DFT results

Compound & Symmetry & System & Method & Result & measured \\
\hline
rhombohedral Al₃Ni₂ & R3̄m & +2% strain along the [0001] axis, no transverse cell relaxation & r²SCAN & density of states within about 0.2 eV of the Fermi energy 0.625 states/eV per atom & - \\
monoclinic Ga₃As₂Sb & Pm & - & r²SCAN & volume per atom 25 Å³ per atom & - \\
orthorhombic LiC & Immm & +3% biaxial strain in (010), no Poisson relaxation & HSE06@PBE & computed E_gap 4.7 eV & - \\
monoclinic ordered Hf₀.₅Ti₀.₅S₂ & P2₁/m & - & PBEsol+U+D3(BJ)-ATM & lowest zone-centre optic mode frequency (negative when imaginary) 57.07 cm-1 & - \\
rhombohedral ordered Ge₀.₂Si₀.₈ & R3m & +2% (101̄0) biaxial strain & GFN1-xTB (tight binding) & strain energy Es 8.608 meV/atom; average in-plane stress (tensile positive) 2.978 GPa & - \\
hexagonal GaBS₂ & P6̄m2 & -2.4% (0001) biaxial strain & rev-vdW-DF2 & computed E_gap 1.2 eV & - \\
WMoS2Te2 & P3m1 & - & HSE & computed direct gap Eg,dir 1.590 eV & - \\
trigonal Ge₄Si₃C & P3m1 & - & GGA-PBEsol & E_f 0.3 eV/atom & - \\
PdNiGeSi & P4mm & +0.8% biaxial strain in the (100) plane & PET-OMat-S (machine-learned potential) & volume per atom 14 Å³ per atom & - \\
trigonal Cu₂FeO₂F & P3̄m1 & - & r²SCAN & largest atomic spin magnetic moment 4.020 μB & - \\
TaNb2C3 & Immm & -1% biaxial strain in the (001) plane & DFT-LDA & lattice parameter along the a axis 3.096 angstrom; b lattice parameter 4.377 angstrom; c-axis lattice parameter 9.447 angstrom; D_calc 10.45 g/cm^3; mean nearest-neighbour (NN) spacing 2.189 angstrom; shortest Ta–X distance (X in the first shell) 2.189 angstrom & - \\
orthorhombic ordered Mg₀.₅Zn₀.₅Se & Imma & - & AM05 & E_f -0.8 eV/atom & - \\
rock-salt barium selenide & - & at 1.5 GPa & GGA-PBEsol & volume per atom 34 Å³ per atom & BaSe (Fm-3m) at ambient pressure: volume 35.94 Å³/atom (diffraction) \\
trigonal CdZn₅O₆ & P3m1 & +1% (0001) biaxial strain & GGA-PBE & lattice parameter along the a axis 3.364 angstrom; c-axis lattice parameter 16.22 angstrom; D_calc 5.591 g/cm^3; mean nearest-neighbour (NN) spacing 2.018 angstrom; shortest Cd–X distance (X in the first shell) 2.171 angstrom; longest Cd bond length in the first coordination shell 2.253 angstrom & - \\
orthorhombic copper chromite & Imma & - & revPBE & largest atomic spin magnetic moment 2.148 μB & CuCr2O4 (Fddd): ordered moment 2.61 μB (for Cr, 2 K, neutron powder diffraction) \\
trigonal Au₂In₆Sn & P3̄m1 & - & SevenNet-0 (machine-learned potential) & E_f -0.2 eV/atom & - \\